Task: estimate the DFT (PBE) result for a (001)-oriented CuCo surface (P2/m) (22.3-Å-thick slab) (remark: doubtful: it includes the strain energy of another functional's geometry).
Answer: γ_surf 1.54 J m⁻²

Measurements on bulk ZnPS3 (C2/m) find an optical gap of 3.4 eV.
Q: What does HSE06@PBE give for an ultrathin sheet of ZnPS3 (C2/m) (2 layers thick)?
A: The calculated bandgap energy is 3.27 eV.

Task: estimate the SevenNet-0 (machine-learned potential) result for Mg2SiGeO6 (R3).
Answer: isotropic aggregate V_S 4.696 km/s and θ_D from elastic constants 732.8 K

Task: estimate the DFT (PBE) result for the (10-10) surface of InSn (P63/mmc) (4.0 Å film).
Answer: E_vac − E_F 4.07 eV

Q: What does DFT-LDA give for a (110)-oriented rock-salt CaTe surface (Fm-3m) (8.9-Å-thick slab)?
A: The ionization potential is 4.56 eV.

Task: estimate the HSE06@PBE result for a sheet of Al2SeS (R3m) (2 layers).
Answer: calculated minimum direct band gap 3.298 eV

Q: What does DFT-LDA give for Ni2GeSi (Pmn2_1)?
A: The density of states within about 0.2 eV of the Fermi energy is 0.290 states/eV per atom.

Task: estimate the PET-OMat-S (machine-learned potential) result for substitutional Cu on the Ni site (site 2 of 2) in NiTh (Pnma) (1/16 substitution).
Answer: ΔE_sub 0.59 eV

Q: What does PBE+D3(BJ) give for P substituting for Se (site 5 of 5) in Sn3SSe5 (P3m1) (1 in 20)?
A: The calculated energy gap between occupied and unoccupied states is 0.000 eV.

Task: estimate the DFT-LDA result for VTiTa2O8 (Cm).
Answer: formation enthalpy -3.02 eV atom⁻¹

Task: estimate the DFT (PBE) result for a (110) film of HgTe (about 7 Å thick).
Answer: CBM depth below vacuum 4.25 eV

Task: estimate the PBE+D3(BJ) result for a neutral Bi vacancy (site 3 of 3) in Bi3SbTe6 (Cm) (30-atom cell, from the pure elements).
Answer: formation energy E_f 2.43 eV

Task: estimate the DFT (PBEsol) result for a neutral C vacancy defect (site 3 of 4) in MoSi3C4 (P3m1) (supercell size: 32 atoms, reference: pure elements).
Answer: formation energy E_f 0.88 eV

Q: What does PBE+D3(BJ) give for Bi3SbSe3Te3 (Cm)?
A: The formation enthalpy is -0.26 eV atom⁻¹.

Q: What does PET-MAD-S 1.6+D3(BJ) (machine-learned potential) give for an ultrathin sheet of Pt2Hf2SeS7?
A: The formation enthalpy is -1.09 eV atom⁻¹.

Experiment gives the (110) surface of InP (F-43m) an electron affinity of 4.4 eV ((110) face, derived from the photoelectric threshold).
Q: What does DFT-LDA give for a (110)-oriented zinc-blende InP surface (F-43m) (12.6-Å-thick slab)?
A: The CBM depth below vacuum is 4.52 eV.

Q: What does DFT (PBEsol) give for a (11-20)-oriented Si3C surface (R3m) (4.9-Å-thick slab)?
A: The E_vac − E_F is 5.10 eV.

Task: estimate the PET-OMat-S (machine-learned potential) result for SnLi2Pb (Fm-3m).
Answer: V/N 21.7 Å³/atom

Q: What does rev-vdW-DF2 give for Pt3Se4Te2 (P3m1)?
A: The formation enthalpy is -0.36 eV atom⁻¹.

Task: estimate the DFT (PBEsol) result for a (001)-oriented LaSrI4 surface (C2/c) (12.4-Å-thick slab) (remark: doubtful: it includes the strain energy of another functional's geometry).
Answer: γ_surf 0.36 J m⁻²

Task: estimate the DFT (PBE) result for W2CuLi2O8 (P-1).
Answer: magnetic moment 0.08 μ_B/atom

Task: estimate the r2SCAN+D4 result for a neutral N vacancy in rock-salt InN (Fm-3m) (32-atom cell).
Answer: density of states within about 0.4 eV of the Fermi energy 0.101 states/eV per atom

Measurements on AgBr (Fm-3m) find an ionisation energy of 6 eV (photoemission threshold).
Task: estimate the DFT (PBE) result for the (001) surface of rock-salt AgBr (Fm-3m) (11.7 Å film).
Answer: ionization potential 5.55 eV

Q: What does DFT (PBE) give for a neutral Sc-on-Ga antisite (site 3 of 3) in ScGa3O6 (R3) (40-atom cell, from the pure elements)?
A: The formation energy E_f is -4.10 eV.

Q: What does DFT (PBE) give for a (100)-oriented PdCo surface (C2/m) (4.4-Å-thick slab)?
A: The ⟨d_NN⟩ is 2.476 Å, the slab thickness between the outermost nuclei is 2.300 Å and the minimum interatomic distance is 2.391 Å.

Q: What does LDA (VWN) give for HfZr3N4 (P-3m1)?
A: The density of states within about 0.4 eV of the Fermi energy is 0.261 states/eV per atom.

In experiments on WO2 (P21/c), the work function is 4.95 eV.
Q: What does DFT (PBEsol) give for the (100) surface of rutile WO2 (P42/mnm) (12.5 Å film)?
A: The E_vac − E_F is 5.75 eV.

Q: What does LAK give for substitutional Pb on the Bi site in a sheet of BiSbS3 (1/4 substitution)?
A: The largest single-site spin moment (m_max) is 0.138 μB.

Q: What does DFT (r2SCAN) give for ScYN2 (P4/nmm)?
A: The V/N is 13.2 Å³/atom.

Q: What does mBJ give for Ba3SrTaNbO9 (P3m1)?
A: The CBM effective mass is 1.22 mₑ.

Q: What does DFT (r2SCAN) give for S substituting for N (site 3 of 3) in Sc4InN5 (R-3m) (1 in 15)?
A: The calculated max. energy gap near E_F is 0.876 eV and the calculated energy gap between occupied and unoccupied states is 0.000 eV.

Task: estimate the rVV10+U result for a film, in (111) orientation, of Pt3Gd (~9 Å thick).
Answer: density of states within about 0.2 eV of the Fermi energy 0.914 states/eV per atom, spin polarization ratio near the Fermi energy -1.09 % and largest single-site spin moment (m_max) 6.896 μB